Au$_5$Cr (space group No. 123) by DFT-PBEsol (remark: not the ground state) -> bulk modulus 159 GPa
Hf3ZrN2 (space group Amm2) by SevenNet-0 (machine-learned potential) -> cell volume per atom 16 Å^3/atom
GeSiC2 (space group R3m), -0.5% uniaxial strain along [0001] by PET-OMAD-S (machine-learned potential) -> average lattice thermal conductivity at 300 K 182.3 W/m·K, lattice contribution to the thermal conductivity normal to the c axis at 300 K 210.2 W/m·K, lattice thermal conductivity κ$_L$ along c at 300 K 126.6 W/m·K, directionally averaged lattice thermal conductivity at 300 K without isotope scattering 246.9 W/m·K
CoGe$_2$ (space group No. 64), -1.5% biaxial strain in the (001) plane by DFT-r2SCAN -> mean density of states in a window of roughly ±0.4 eV centred on E$_F$ 0.378 states/eV per atom, energy relative to the unstrained structure 6.067 meV per atom, avg. in-plane stress (+ = tension) -4.661 GPa
B$_3$NP$_2$ (space group No. 44) by DFT-PBEsol -> m$_e$* 0.38 mₑ
PdFe$_7$ (space group No. 229) by r2SCAN+SOC -> calculated bandgap energy 0.0 eV
Co$_2$CdP$_2$ (space group No. 139) by DFT-HSE06 -> mean density of states in a window of roughly ±0.2 eV centred on E$_F$ 0.292 states/eV per atom
Mo$_2$Ta$_2$CN (space group No. 44) by r2SCAN+SOC -> mean density of states in a window of roughly ±0.2 eV centred on E$_F$ 0.431 states/eV per atom
Bi$_4$AuAg$_3$Ca$_2$Ba$_2$ (space group No. 8) by PET-OMat-S (machine-learned potential) -> formation enthalpy -0.6 eV per atom
SnAuAs (space group No. 160) by PBE0 -> calculated bandgap energy 1.8 eV
CuIrSr$_2$ (space group No. 160) by DFT-r2SCAN -> C$_{13}$ 8.69 GPa, C$_{33}$ 33.51 GPa, C$_{44}$ 4.14 GPa, Poisson's ratio (Voigt–Reuss–Hill average) 0.314
fergusonite NbLuO$_4$ (space group No. 15), +2% biaxial strain in the (001) plane by DFT-r2SCAN -> energy relative to the unstrained structure 5.004 meV per atom, avg. in-plane stress (+ = tension) 2.973 GPa
MoHgO$_4$ (space group No. 15) by r2SCAN+D3(BJ) -> average high-frequency dielectric constant 5.035, long-wavelength index of refraction (isotropic average) 2.244
Hf2ZrCN2 (space group P3m1) by DFT-r2SCAN -> a 3.248 Å, lattice parameter c 7.945 Å, crystal density 11.17 g/cm3, average nearest-neighbor distance 2.259 Å
B$_4$PBiSb$_2$ (space group No. 160) by DFT-r2SCAN -> cell volume per atom 17 Å^3/atom
NiSbO$_2$ (space group No. 20), +3% uniaxial strain along [100] by DFT-r2SCAN (remark: without LO-TO splitting) -> highest Γ-point phonon frequency 566 cm^-1
Al$_2$InNP$_2$ (space group No. 44) by DFT (LDA) -> cell volume per atom 18 Å^3/atom
Zn$_2$Pt$_3$Ta (space group No. 123), on the lattice of VPt3Zn2 by DFT-PBEsol -> calculated bandgap energy 0.0 eV
ScInN2 (space group P2/m) by SCAN (remark: doubtful: it includes the strain energy of another functional's geometry) -> formation enthalpy -1.0 eV per atom
CaNiRuSi2 (space group I-4m2) by DFT-HSE06 -> cell volume per atom 16 Å^3/atom
B1 BaSe by PET-MAD-S 1.6+D3(BJ) (machine-learned potential) -> cell volume per atom 36 Å^3/atom; vs lab value: volume = 35.94 Å³/atom (diffraction)
PbCd3Se2Te2 (space group Amm2) by DFT (LDA) -> formation enthalpy -0.4 eV per atom
Mg3Sn2ZnO6 (space group Pm) by r2SCAN+rVV10 -> bulk modulus 114 GPa
wurtzite ZnTe (space group No. 186), -0.75% biaxial strain in the (10-10) plane by LDA+SOC -> calculated minimum direct energy gap 0.743 eV; vs lab value: ZnTe (P63mc): band gap = 2.3 eV (nanostructure, micro-photoluminescence of single nanowires at room temperature)